Rb2WBr6 (C2/m, no. 12)
functional: r2SCAN+U+rVV10
AFM–PM transition temperature TN: 5.9 K
T_ord (mean field): 9.0 K
magnon bandwidth: 3.4 meV
maximum spin-wave velocity: 2.4 km s⁻¹
smallest spin wave velocity: 0.46 km s⁻¹

TaVRh2 (P4/mmm, no. 123)
functional: r2SCAN
AFM–PM transition temperature TN: 352 K
maximum spin-wave velocity: 82 km s⁻¹

MnScInTe3 (P21/m)
functional: r2SCAN
AFM–PM transition temperature TN: 41 K
T_ord (mean field): 467 K
magnon bandwidth: 31 meV

ScVCu4Zn2 (P4/mmm)
functional: r2SCAN
AFM–PM transition temperature TN: 406 K
T_ord (mean field): 529 K
magnon bandwidth: 410 meV
maximum spin-wave velocity: 190 km s⁻¹
smallest spin wave velocity: 130 km s⁻¹

MgNiO2 (I4_1/amd, no. 141)
functional: r2SCAN
AFM–PM transition temperature TN: 168 K
T_ord (mean field): 435 K
Curie–Weiss temperature: -383 K

Sc4CoNi2Pd (R-3m, no. 166)
functional: r2SCAN
AFM–PM transition temperature TN: 365 K
T_ord (mean field): 405 K
Curie–Weiss temperature: -41 K
magnon bandwidth: 221 meV

FeGaAl (I4mm, no. 107)
functional: r2SCAN
remark: With all its spins parallel, the crystal lies 140 meV per spin above this order in r2SCAN, which is far less than in the model. So its spins don't follow the model, and none of these values can be relied on
AFM–PM transition temperature TN: 370 K
T_ord (mean field): 855 K

BaFe4Sb2O12 (I4/m)
functional: r2SCAN
AFM–PM transition temperature TN: 109 K
T_ord (mean field): 351 K
Curie–Weiss temperature: -386 K
magnon bandwidth: 38 meV
maximum spin-wave velocity: 9.5 km s⁻¹
smallest spin wave velocity: 5.6 km s⁻¹

Sc4FeCu3 (P4/mmm, no. 123)
functional: r2SCAN
AFM–PM transition temperature TN: 655 K
T_ord (mean field): 1040 K
Curie–Weiss temperature: 994 K
magnon bandwidth: 793 meV

TlCoVS3 (P2_1/m, no. 11)
functional: r2SCAN
AFM–PM transition temperature TN: 202 K
T_ord (mean field): 585 K
maximum spin-wave velocity: 49 km s⁻¹
smallest spin wave velocity: 6.1 km s⁻¹

BaMn2As2 (I4/mmm)
functional: r2SCAN
AFM–PM transition temperature TN: 423 K
T_ord (mean field): 995 K
magnon bandwidth: 115 meV
smallest spin wave velocity: 30 km s⁻¹
expt.: Néel temperature 625 K (by neutron diffraction, on a powder)

NbVC2 (R-3m, no. 166)
functional: r2SCAN
AFM–PM transition temperature TN: 61 K
T_ord (mean field): 77 K
Curie–Weiss temperature: -2.0 K
magnon bandwidth: 164 meV

TiCoSn (Pnma, no. 62)
functional: r2SCAN
AFM–PM transition temperature TN: 189 K
T_ord (mean field): 300 K
Curie–Weiss temperature: 222 K
maximum spin-wave velocity: 22 km s⁻¹
smallest spin wave velocity: 18 km s⁻¹

AgMnPdO4 (Imma, no. 74)
functional: r2SCAN
AFM–PM transition temperature TN: 67 K
T_ord (mean field): 172 K
Curie–Weiss temperature: -156 K
magnon bandwidth: 26 meV
maximum spin-wave velocity: 9.5 km s⁻¹
smallest spin wave velocity: 0.87 km s⁻¹

CaMn2Bi2 (P2_1/m, no. 11)
functional: r2SCAN
AFM–PM transition temperature TN: 119 K
T_ord (mean field): 434 K
Curie–Weiss temperature: -999 K
magnon bandwidth: 50 meV
expt.: CaMn2Bi2 (P-3m1): Néel temperature 150 K (by magnetic susceptibility and heat capacity, on a single crystal)

RbFeS2 (C2/c, no. 15)
functional: r2SCAN
AFM–PM transition temperature TN: 276 K
expt.: Néel temperature 188 K (specific heat)